Calculated properties

Formula; Space group; System; Method; Remark; top zone-centre optical mode [cm⁻¹]; measured
manganese disilicide; No. 180; -; r2SCAN; without LO-TO splitting; 477; -
PdBa; No. 194; -; HSE06; without LO-TO splitting; 143; -
In3Ga5Sb8; R3m; -; r2SCAN; without LO-TO splitting; 216; -
In2GaP2Sb; I-4m2; at 1 GPa; r2SCAN; without LO-TO splitting; 323; -
Cs2Cd2SnTe4; C2/m; -; r2SCAN; without LO-TO splitting; 160; -
Ni3Si; Pm-3m; -; HISS; without LO-TO splitting; 345; -
yavapaiite-type SrGeP2O8; No. 12; uniaxially strained by +1% along [010], zero transverse strain; PBEsol; without LO-TO splitting; 1174; -
FeNi3Al4; P4/mmm; +2.4% biaxial strain in the (100) plane, other dimensions held; EAM (force field); without LO-TO splitting; 258; -
BiSnCu; No. 216; -; r2SCAN; without LO-TO splitting; 105; -
magnesium germanium nitride; No. 160; under uniaxial strain of +1% in the [0001] direction; PET-MAD-S 1.6 (machine-learned potential); without LO-TO splitting; 843; -
ZnLaPO; No. 166; under uniaxial strain of -3% in the [11-20] direction; HSE03; without LO-TO splitting; 420; -
Zn3Cd2Se5; No. 160; -; r2SCAN; without LO-TO splitting; 235; -
AlPtV6; No. 200; -; HSE06; without LO-TO splitting; 366; -
Ca3GaN3; P4/mmm; -; PET-MAD-S 1.6 (machine-learned potential); without LO-TO splitting; 843; -
GaNi2Pd; No. 123; biaxial ε_∥ = -1.6%, (110) plane; HSE06; "doubtful: it relaxed to a cell whose proportions differ from the given one's by over 8%; without LO-TO splitting"; 258; -
hexagonal tungsten carbide; No. 187; under uniaxial strain of +2.4% in the [0001] direction; LDA; without LO-TO splitting; 608; -
SnGeSeTe; No. 11; uniaxially strained by +2% along [010], zero transverse strain; LDA; without LO-TO splitting; 198; -
CsBrF2; No. 58; biaxial ε_∥ = +0.5%, (010) plane; PBEsol; without LO-TO splitting; 450; -
LaPbS2F; No. 129; -; PET-MAD-S 1.6 (machine-learned potential); without LO-TO splitting; 363; -
LiCsGeF6; No. 149; biaxial ε_∥ = -1.5%, (0001) plane; SevenNet-l3i5 (machine-learned potential); without LO-TO splitting; 573; -
AlBAsSb; No. 25; biaxial ε_∥ = +1%, (001) plane; r2SCAN; without LO-TO splitting; 559; -
Al3GaN4; No. 215; biaxial ε_∥ = +1.5%, (001) plane; PBEsol; without LO-TO splitting; 697; -
potassium niobate; No. 99; under uniaxial strain of +1% in the [001] direction; r2SCAN; without LO-TO splitting; 636; unstrained KNbO3 (orthorhombic perovskite, Amm2): highest zone-centre phonon = 600 cm⁻¹ (ceramic, 300 K, Raman)
AlGa3InN5; No. 160; biaxially strained by +1.6% in the (0001) plane, cell otherwise fixed; HSE06; without LO-TO splitting; 775; -